Simulation summary

We ran GW (G₀W₀@PBE) on ordered Sn0.5Si0.5O2 (Cmmm, orthorhombic) (shear strain of +5.4% between the [100] and [001] directions) and found that its computed smallest direct gap is 3.676 eV.
We ran HSE on GeSe (Fm-3m) (on the lattice of SnSe) and found that its computed band gap is 0.75 eV. Experimentally, unstrained GeSe (Pnma) has a band gap of 1.13 eV (single crystal, room-temperature absorption).
When TiBaSi3O9 (P-6c2, hexagonal) is calculated with r²SCAN, the computed smallest direct gap is 3.735 eV.
We ran SCAN on Ag2SeBr6 (Fm-3m, cubic) and found that its hole mass (harmonic mean over directions) is 1.064 m_e.
We ran GGA-PBEsol on RuZrSi (P-62m, hexagonal) (shear strain of +6.75% between the [1-100] and [11-20] directions) and found that its computed band gap is 0.00 eV. In experiments on unstrained RuZrSi (Fe2P type, P-62m), the band gap is 0 eV (a metal, no gap).
We ran GGA-PBEsol on ordered K0.5Li0.5TaO3 (R3, rhombohedral) and found that its density is 6.792 g/cm³, its mean distance to the nearest neighbour is 2.018 Å, its lattice constant a is 5.543 Å, its lattice constant c is 13.89 Å and its mean distance from the K site to its 6 nearest neighbours is 2.697 Å.
We ran SCAN on Zn3S2Se (P-3m1) and found that its density of states within about 0.2 eV of the Fermi level is 0.130 states/eV per atom.
We ran GGA-PBE on yttrium orthoaluminate (R32, rhombohedral) (-2% axial strain in the [0001] direction) (remark: doubtful) and found that its hole mass (harmonic mean over directions) is 1.732 m_e.
When o-hafnium oxide (Pca2_1, orthorhombic) is calculated with DFT-LDA (remark: doubtful: it includes the strain energy of another functional's geometry), the formation energy is -3.89 eV per atom. As measured, HfO2 (phase not stated) has a formation enthalpy of -1113.7 kJ/mol.
When an atomically thin sheet of ReMoS4 (in-plane strain: -0.75%, biaxial) is calculated with LDA (VWN), the density of states within about 0.2 eV of the Fermi level is 0.525 states/eV per atom.
When Ni6SbS2 (I4mm, tetragonal) is calculated with r²SCAN, the density of states within about 0.2 eV of the Fermi level is 0.721 states/eV per atom.
When ordered Mg0.5Zn0.5Se (P3m1, trigonal) ((0001) in-plane biaxial strain of +1.6%, no out-of-plane cell relaxation) is calculated with GGA-PBEsol, the computed band gap is 1.46 eV.
We ran revTPSS on ordered Si2.5Ge0.5C2 (Cm, monoclinic) and found that its density of states within about 0.2 eV of the Fermi level is 0.105 states/eV per atom.
We ran GGA-PBEsol on a sheet of Sb2Se3 and found that its lowest optical phonon at the zone centre (negative if imaginary) is 52.60 cm⁻¹.
When Cu2MgO4 (I4_1/a, tetragonal) (under an applied pressure of 3 GPa) is calculated with WC, the electron effective mass is 2.00 electron masses.
When Ba2PCl (R-3m, rhombohedral) ((10-10) in-plane biaxial strain of +3%, no out-of-plane cell relaxation) is calculated with revTPSS, the computed band gap is 1.25 eV.
We ran PBE+D3(BJ) on PtSSe (C2/m, monoclinic) ((001)-plane biaxial strain: -2.4%) (remark: doubtful) and found that its density of states within about 0.2 eV of the Fermi level is 0.165 states/eV per atom.
We ran PBE+D3 on MgCd3Te4 (P3m1) (+3% uniaxial strain along [11-20], other dimensions held) and found that its computed band gap is 1.05 eV.
When zinc-blende vanadium nitride (F-43m, cubic) is calculated with GGA-PBEsol, the formation energy is -1.01 eV per atom. Measurements on VN (face centred cubic, Fm-3m) find a formation enthalpy of -218 kJ/mol.
When ZrSiC2 (P6_3mc, hexagonal) is calculated with GGA-PBE, the volume is 13.5 Å³ per atom.
When ordered Sn0.5Ge0.5 (Imm2, orthorhombic) ((001)-plane biaxial strain: +1%) is calculated with GGA-PBE, the longest distance from Sn to its first shell of neighbours is 2.875 Å and the strain normal to the (001) plane is -0.861 %.
We ran GGA-PBEsol on Sn2GeTe3 (P-3m1, trigonal) ((11-20)-plane biaxial strain: -2%) (remark: doubtful) and found that its energy relative to the unstrained cell is 6.925 meV/atom.
When HfGe2SiO8 (Pm) (+1.6% biaxial strain in the (001) plane, other dimensions held) is calculated with r2SCANh, the computed band gap is 3.22 eV.
We ran MACE-MPA-0 (machine-learned potential) on PdCo2 (C2/c) and found that its formation energy is 0.08 eV per atom.
We ran RPBE on ordered GeS0.5Se0.25Te0.25 (Cm, monoclinic) (+3% strain along [001], no Poisson relaxation) (remark: doubtful: it relaxed to a cell whose proportions differ from the given one's by over 8%) and found that its energy relative to the unstrained cell is 4.079 meV/atom, its uniaxial stress, positive in tension is 1.737 GPa and its hole mass (harmonic mean over directions) is 1.095 m_e.
We ran CHGNet 0.3.0 (machine-learned potential) on Pb3Cd3Sb2WO14 (P321, trigonal) and found that its volume is 17.3 Å³ per atom.
We ran GGA-PBE on Ca2MgMn3 (Ama2) and found that its formation energy is 0.32 eV per atom.
We ran DFT-LDA on ZnGeO2 (Cmc21) (at 1.5 GPa) and found that its volume is 11.1 Å³ per atom.
We ran GGA-PBE on Ni4SiGe3 (Pm) and found that its formation energy is -0.35 eV per atom.
When Ca2SbTaO6 (I4/m) is calculated with PET-OMat-S (machine-learned potential), the volume is 13.9 Å³ per atom.
We ran r²SCAN on ordered CdSe0.75Te0.25 (P3m1, trigonal) (+1.5% axial strain in the [0001] direction) (remark: without LO-TO splitting) and found that its highest zone-center phonon is 192 cm⁻¹.
When LaNi2BiSi (I4mm) (on the lattice of LaNi2SnSi) is calculated with GGA-PBE, the density of states within about 0.2 eV of the Fermi level is 0.540 states/eV per atom.